w-aluminium nitride (10$\bar{1}$0), 10.8 Å thick film
functional: LDA
E$_{vac}$ − E$_{CBM}$: 2.98 eV
measured: AlN (P63mc): electron affinity 1.9 eV

Hg2Al3InSe8 (space group C2)
functional: PBE+D3
remark: doubtful: it includes the strain energy of another functional's geometry
ΔE$_{f}$: -0.65 eV atom⁻¹

cubic diamond (carbon), (1 1 0) facet, H-terminated 3.8 Å slab
functional: r²SCAN
film thickness t between the outermost non-hydrogen atom centers: 2.467 Å
minimum interatomic distance excluding H atoms: 1.521 Å

α-trilithium nitride, cadmium atom occupying a lithium lattice site (6-fold site), substitution level 1/24
functional: PBEsol
computed largest gap near E$_{F}$: 0.691 eV
computed occupied-unoccupied gap: 0.000 eV
measured: undoped Li3N (hexagonal alpha-Li3N, P6/mmm): band gap 2.18 eV (single crystal, optical measurement)

TiNbO$_{4}$ (space group No. 65)
functional: PBE
mean atomic volume: 11.4 Å³/atom

ZrSiGeO$_{6}$ (space group No. 3)
functional: PBE
computed electronic band gap: 4.60 eV

palladium (Pd) (space group No. 139), neutral boron interstitial defect, +1% biaxial strain in the (001) plane, 27-atom supercell
functional: PBEsol
remark: doubtful
DOS within ~0.4 eV of E$_{F}$: 1.389 states/eV per atom

CdI2-type hafnium(IV) sulfide, nanosheet, 2-layer slab
functional: PBE0@PBE
computed electronic band gap: 2.70 eV
measured: bulk HfS2 (CdI2-type layered hexagonal, P-3m1): band gap 2.01 eV (single crystal, 300 K, optical absorption)

hafnium germanate (HfGeO$_{4}$) (space group No. 65)
functional: PET-MAD-S 1.6 (machine-learned potential)
frequency of the highest optical mode at Γ in the computed cell: 827.1 cm^-1

BiSb$_{3}$S$_{4}$Te$_{2}$, nanosheet
functional: PBEsol
remark: doubtful
ionization potential (IP): 6.00 eV

In$_{6}$PSb$_{5}$ (space group No. 164), tin atom occupying an antimony lattice site (site 2 of 3), x_Sn = 20%
functional: r²SCAN
length of lattice vector a: 4.169 Å
length of lattice vector c: 21.53 Å
average distance from the dopant site to its 6 nearest neighbors: 3.101 Å
relative change in volume per atom: 0.182 %

NiRuGe$_{2}$ (0 1 0) (space group No. 31), 5.6 Å thick film
functional: PET-OMat-S (machine-learned potential)
specific surface energy: 1.97 J/m^2

elemental tin (Sn), (111)-cut slab, thickness ≈ 8 Å
functional: PBEsol
DOS within ~0.2 eV of E$_{F}$: 0.590 states/eV per atom

2H-CuScO$_{2}$ (11$\bar{2}$0) (space group No. 194), 8.0 Å thick film
functional: optB86b-vdW
remark: doubtful: it includes the strain energy of another functional's geometry
specific surface energy: 1.31 J/m^2

O3-sodium cobalt oxide (11$\bar{2}$0), 5.8 Å thick film
functional: PBE+U
E$_{vac}$ − E$_{CBM}$: 2.66 eV

Cr$_{2}$Nb$_{2}$CN (0 1 0) (space group No. 11), 4.6 Å thick film
functional: PBEsol
remark: doubtful
magnetization M: 0.40 μ_B/atom